Computed values

Mn₂Ni₈Ga₄AlSi [#166] / DFT-r2SCAN / shear modulus 55 GPa / Young's modulus 149 GPa
Al₄GeSiAs₄ [#160], temperature: 300 / DFT-r2SCAN / lattice thermal conductivity along c at 300 K by the Boltzmann equation in r2SCAN 60.03 W/(m K)
In2SbTe [R-3m] / DFT-r2SCAN / formation energy -0.25 eV per atom
MgCo₂P₂ [#139] / DFT-r2SCAN (remark: the magnetic order is undecided) / largest atomic moment 0.59 μB / magnetisation 0.00 T / size of the spin polarisation at Fermi level 0.00 % / lead of parallel spins over the best other order -1.7 meV per magnetic atom
Ca₂Sn₂Te₃Se [#11] / r2SCAN+rVV10 / volume 30.6 Å³ per atom
K₆Ni₃Sb₂P₄ [#63] / DFT-r2SCAN / density 3.21 g/cm³ / energy above competing phases 63 meV/atom / cohesive energy 3.04 eV/atom
GaSi₂Se [#164], temperature: 300 / r2SCAN+rVV10 / lattice thermal conductivity in r2SCAN with dispersion forces at 300 K in the best direction 36.2 W/(m K) / mean lattice thermal conductivity with one isotope of each element at 300 K by the Boltzmann equation in r2SCAN 26.79 W/(m K) / share of the heat-carrying phonons' scattering that is by four-phonon collisions at 300 K by the Boltzmann equation in r2SCAN 7.9 % / free path beyond which half of the heat is carried at 300 K by the Boltzmann equation in r2SCAN 147.7 nm / lattice thermal conductivity along a at 300 K by the Boltzmann equation in r2SCAN 36.23 W/(m K) / lattice thermal conductivity along b at 300 K by the Boltzmann equation in r2SCAN 36.23 W/(m K)
PdPt₂Te₃ (101̄2) surface [#194] / r2SCAN+rVV10 / surface energy 0.56 J/m²
ordered Zr₀.₂₅Ti₀.₇₅O₂ [#3] / DFT-HSE06 / net magnetic moment 0.00 μB per atom
PbSnS₂ [#14], temperature: 600, bands: hse06, carriers: electrons, doping: 19 / perturbation theory (r2SCAN) / electronic permittivity, as AMSET was given it 11.6
LiOsPt [#156] / DFT-r2SCAN / density 15.65 g/cm³ / energy above competing phases 112 meV/atom / cohesive energy 5.44 eV/atom / states at Fermi level 0.41 per eV per atom
β-Si3N4 [P63/m] / DFT-HSE06 / lattice thermal conductivity along a at 300 K by the Boltzmann equation in HSE06 137.84 W/(m K) / lattice thermal conductivity along b at 300 K by the Boltzmann equation in HSE06 137.84 W/(m K) / lattice thermal conductivity along c at 300 K by the Boltzmann equation in HSE06 325.13 W/(m K) / free path beyond which half of the heat is carried at 300 K by the Boltzmann equation in HSE06 239.4 nm / mean lattice thermal conductivity with one isotope of each element at 300 K by the Boltzmann equation in HSE06 210.81 W/(m K) / share of the heat-carrying phonons' scattering that is by four-phonon collisions at 300 K by the Boltzmann equation in HSE06 1.9 % [experiment: thermal conductivity = 69 W/(m K) (in the basal plane, 300 K), thermal conductivity = 180 W/(m K) (β, single crystal, along c, single grain within a sintered ceramic, thermoreflectance microscopy)]